Within PBE+D3(BJ), a sheet of SnSSe (P6_3mc) (2 layers) is found to have a calculated direct gap E_g,dir of 1.181 eV. Ni4SiGeO8 (F-43m) was studied in PBE+U (remark: doubtful), where its maximum spin magnetic moment on a single atom equals 1.787 Bohr magnetons. Within DFT-r2SCAN, Ti2Zr2HfN5 (Cm) is found to have a unit cell dimension a of 10.45 Å, a b lattice parameter of 3.154 Å and a unit cell dimension c of 7.719 Å. Within PBE+D3(BJ), Sb at the Se position (Sb_Se) (site 1 of 3) in MoTiSSe3 (P3m1) (1 in 12) is found to have an electronic density of states near the Fermi level (within about 0.4 eV) of 0.335 states/eV per atom. A neutral Si-on-Ru antisite in FeSi-type RuSi (P213) (32-atom cell) was studied in DFT-r2SCAN (remark: doubtful), where its total spin moment per cell equals 0.004 Bohr magnetons. NiZnGaBi (P3m1) was studied in DFT (LDA), where its calculated band gap E_g equals 0.00 eV. A sheet of hafnium zirconate (HfZrO4) (C2/m) (2 layers) was studied in PBE+D3(BJ), where its average distance from each atom to its closest neighbor equals 2.101 Å, its thickness between the outermost atoms equals 6.622 Å and its average spacing between adjacent layers equals 4.680 Å. A neutral Sn vacancy (V_Sn) (site 3 of 3) in SnSiC2 (P3m1) (36-atom cell) was studied in DFT-PBE (remark: doubtful: the moment doesn't fit the electron count, so bands are partly filled on this k-mesh), where its total spin moment per cell equals 2.233 Bohr magnetons and its maximum spin magnetic moment on a single atom equals 0.233 Bohr magnetons. Within DFT-PBEsol, P at the Si position (P_Si) in Sn7Si (P-43m) (1 in 4) is found to have a unit cell dimension a of 6.404 Å, a mean dopant–neighbour distance over the 4 closest atoms of 2.661 Å and a lattice volume change on a per-atom basis of 0.625 %. A neutral W vacancy (V_W) in tungsten hemiboride (W2B) (I4/mcm) (under -2% of biaxial strain in the (001) plane, 24-atom cell) was studied in WC, where its electronic density of states near the Fermi level (within about 0.4 eV) equals 0.473 states/eV per atom. Pb6SeTe5 (P-3m1) was studied in DFT-r2SCAN (remark: doubtful), where its hole conductivity effective mass (directional harmonic mean) equals 0.136 m_e. MoGeSi (I4mm) was studied in DFT-PBEsol, where its mean atomic volume equals 14.1 Å³/atom. Within HSE06@PBE, the ZnHgCd3Te5 (010) surface (Cm) (4.5 Å film) is found to have a calculated band gap E_g of 2.57 eV. Within DFT-r2SCAN, Zn at the Al position (Zn_Al) in β-lithium aluminide (Fd-3m) (6.25% Zn) is found to have a unit cell dimension a of 6.302 Å, a mean dopant–neighbour distance over the 8 closest atoms of 2.661 Å and a lattice volume change on a per-atom basis of -1.241 %. Within DFT-PBEsol, Fe at the Pt position (Fe_Pt) in PtBaSi3 (I4mm) (1 in 5) is found to have a unit cell dimension a of 4.348 Å, a unit cell dimension c of 9.993 Å, a mean dopant–neighbour distance over the 5 closest atoms of 2.295 Å and a lattice volume change on a per-atom basis of -1.481 %. A neutral Y vacancy (V_Y) (site 2 of 2) in NbTaY2O8 (C2) (24-atom cell) was studied in DFT-PBEsol, where its mean radial displacement of the defect's first coordination shell (positive outward) equals 0.143 Å and its maximum host-atom displacement equals 0.297 Å. Within vdW-DF-C09, Cs3SnPb2Br9 (P-3m1) is found to have a hole conductivity effective mass (directional harmonic mean) of 0.088 m_e and a max. Γ phonon freq. (computed cell) of 192.3 cm⁻¹. Within PET-OMat-S (machine-learned potential), a neutral In-on-P antisite defect (In_P) in In2AsP (P-4m2) (32-atom cell, from the pure elements) is found to have a formation enthalpy of 2.03 eV. Within DFT-HSE06, a sheet of diarsenic triselenide (As2Se3) (C2/m) (2 layers) is found to have an electron affinity χ of 4.29 eV. Within PBEsol+D3, a neutral Mg-on-Al antisite defect (Mg_Al) in T2-Al2MgC2 (P-3m1) (30-atom cell, from the pure elements) (remark: doubtful: it includes the strain energy of another functional's geometry) is found to have a formation enthalpy of 2.01 eV. Within DFT-PBE, In at the Ge position (In_Ge) (next to 3 Ge and 1 Si) in Ge2Si3 (C2/m) (1 in 12) is found to have a substitutional energy of 0.91 eV. A sheet of WMoS2Se2 (Cm) (2 layers) was studied in PBE+D3(BJ) (remark: doubtful), where its electron affinity χ equals 3.50 eV. Within rev-vdW-DF2, a sheet of GeSb2S2Te2 (R3m) (1 layer) is found to have a formation energy per atom of -0.14 eV/atom. Within DFT-PBEsol, As at the P position (As_P) in NbTaP2 (Imm2) (25% As) is found to have an electronic density of states near the Fermi level (within about 0.4 eV) of 0.244 states/eV per atom. SnSiGe2 (Cm) was studied in DFT-HSE06, where its calculated maximum gap around the Fermi energy equals 0.594 eV and its calculated E_gap (HOMO-LUMO) equals 0.594 eV. Within r²SCAN+D3(BJ), WMoS3Se (Cm) is found to have a calculated direct gap E_g,dir of 1.644 eV. A (111) film of Pt3Ti (about 9 Å thick, with Pd for the outermost Pt) was studied in DFT-PBEsol, where its electronic density of states near the Fermi level (within about 0.2 eV) equals 0.673 states/eV per atom. Within DFT-PBE, GaIn3Cd2O8 (R-3m) is found to have a mean atomic volume of 13.8 Å³/atom. Within MACE-MPA-0 (machine-learned potential), the NiPtTi2Si2 (010) surface (P2_1/m) (3.7 Å film) is found to have a γ_surf of 2.13 J/m2. Within DFT-PBEsol, the (100) surface of In3PAs2 (I-4m2) (8.5 Å film) is found to have a calculated direct gap E_g,dir of 0.932 eV. As measured, bulk In3PAs2 (alloy, F-43m) has a band gap of 0.7 eV (0 K, transmission edge and photoluminescence). Within PET-OMAD-S (machine-learned potential), the (11-20) surface of BaCuP (P63/mmc) (8.5 Å film) is found to have a γ_surf of 0.72 J/m2. Ga4TeSeS2 (Pm) was studied in HSE06@PBE, where its calculated band gap E_g equals 1.66 eV.